Calculated properties

Task: estimate the vdW-DF3-opt2 result for Na2IrO3 (C2/m).
Answer: net magnetization 0.17 μ_B/atom

When KZnF3 (Pm-3m) is measured, the bulk modulus is 77.6 GPa (from measured elastic constants).
Q: What does PBE0 give for cubic perovskite potassium zinc fluoride?
A: The B0 is 78 GPa.